First-principles data

DFT (r2SCAN) predicts that the (110) surface of MnPt8 (I4/mmm) has a specific surface energy of 1.98 J m-2.

r2SCAN+rVV10 predicts that NaCl-type CeO has a bulk elastic modulus of 127 GPa.

DFT (r2SCAN) gives K4OsO6 (R-3c) a ρ of 3.94 g/cm³, an E$_{compound}$ − E$_{competing}$ phases of -48 meV per atom and a cohesion energy of 4.16 eV per atom.

DFT (r2SCAN) gives UHf3N4 (R-3m) a bandwidth of hyperbolic dispersion of 0.00 eV, a CIELAB chroma C*$_{ab}$ of 10, a color coordinate L* of 83, a CIELAB a* of -1, a b* (yellowness/blueness) of 9.7 and a smallest principal plasma frequency ħω_p of 5.48 eV.

hybrid DFT (HSE06) gives cubic GaN (wavelength: 193) a HSE06 refractive index at 193 nm of 2.66 and a birefringence Δn (λ = 193 nm, HSE06 bands) of 0.000.

DFT (r2SCAN) predicts that C$_{5}$Rh$_{3}$Sr$_{4}$ (C2/m) has a cell volume per atom of 19.0 Å^3/atom.

the Boltzmann equation for a metal (on r2SCAN's electron-phonon coupling, with PBEsol's spin-orbit correction) predicts that GeHf$_{2}$ (I4/mcm) has an electron λ$_{mfp}$(300 K) of 9.3 nm, a ρ$_{ph}$(300 K) of 24.00 μΩ cm, a line resistivity at 8 nm linewidth and 300 K (square cross-section, r2SCAN with any spin-orbit coupling correction) of 21.1 μΩ cm, a Drude relaxation time at 300 K (r2SCAN, with any spin-orbit correction) of 14.6 fs, a r2SCAN electrical resistivity anisotropy ratio (max/min, including any SOC correction) of 2.57 and a lowest principal value of ρ$_{e}$-ph at 300 K from r2SCAN with any correction for spin-orbit interaction of 14.22 μΩ cm. Experimentally, GeHf2 (I4/mcm) has a resistivity of 40 μΩ cm (polycrystal, 293 K, four-probe).

self-consistent phonons (a learned potential corrected by r2SCAN, on DFT's structure as the potential relaxed it when warm) gives Hg$_{4}$PdSr (Cmcm) (temperature: 300) a lowest temperature of dynamical stability from SCPH with an r2SCAN-corrected MLIP of 0.0 K and a lattice anharmonicity σ at 300 K (SCPH with an r²SCAN-corrected force field, zero-point effects omitted) of 0.37.

r2SCAN+rVV10 gives Pd$_{2}$Sr$_{3}$ (R-3) a cell volume per atom of 30.4 Å^3/atom.

DFT (r2SCAN) predicts that HfFe6Al6 (Immm) has a bulk elastic modulus of 133 GPa.

r2SCAN+rVV10 gives AlAs$_{2}$Na$_{3}$ (Ibam) a ρ of 2.88 g/cm³, an E$_{compound}$ − E$_{competing}$ phases of -40 meV per atom and a cohesion energy of 2.86 eV per atom. Experimentally, it has a density of 2.8 g/cm³ (orthorhombic, calculated from lattice parameters, X-ray).

r2SCAN+rVV10 predicts that HfSbSc (P4/nmm) (wavelength: 775, thickness: 10) has a smallest principal plasma frequency ħω_p of 2.07 eV, an ω$_{p}$,mid/ω$_{p}$,max (principal values) of 1, an optical reflectance for 775 nm light of 51 %, a Q$_{LSP}$ (−ε′/ε″) at 775 nm of 0.00, a color coordinate L* of 71 and a CIELAB a* of -2.

DFT (r2SCAN) predicts that CN$_{2}$Zn (I-42d) has an electronic dielectric permittivity ε$_{el}$ (r2SCAN meta-GGA) of 3.51.

perturbation theory (r2SCAN) gives In$_{2}$P$_{4}$SnZn (I-4) (temperature: 600, bands: hse06, carriers: holes, doping: 19) an electronic relative permittivity ε$_{el}$ provided to AMSET of 10.1.

hybrid DFT (HSE06) predicts that Ag2SiTe2Se (Cmc21) has a calculated smallest valence-to-conduction band separation at the same k-point of 1.41 eV.

DFT (r2SCAN) gives Cd$_{2}$Ge$_{3}$O$_{8}$ (P4$_{3}$32) a modulus of rigidity of 38 GPa and a Young's modulus E of 106 GPa.

DFT (r2SCAN) predicts that the (121) surface of MgSnO3 (Pnma) has a specific surface energy of 1.56 J m-2.

r2SCAN+rVV10 gives the (410) surface of Ba6ZrO8 (Fm-3m) a specific surface energy of 0.71 J m-2.

DFT (r2SCAN) gives the (11-20) surface of Fe2Ga3 (P-3m1) a workfunction of 4.62 eV.

Meep, on r2SCAN+rVV10 with the gap of HSE06 gives CdSb$_{2}$Zn (P2$_{1}$2$_{1}$2$_{1}$) a wire grid polariser extinction ratio (ER) at 193 nm of 11.7 dB and a transmittance of the wire-grid polarizer at 193 nm of 29 %.

DFT (r2SCAN) predicts that BaGeO$_{6}$W (P312) has a modulus of rigidity of 42 GPa and a Young's modulus E of 112 GPa.

hybrid DFT (HSE06) gives Er$_{4}$O$_{4}$S$_{3}$ (Amm2) (remark: 4f levels left out) a calculated smallest valence-to-conduction band separation at the same k-point of 3.01 eV.

r2SCANh predicts that TlTaO4 (P2/c) has a static relative permittivity of 20.8.

DFT-PBEsol predicts that Sc3Ir3Ge2B (P-62m) has a resistivity of a square wire of width 8 nm at 300 K of 10.4 μΩ cm.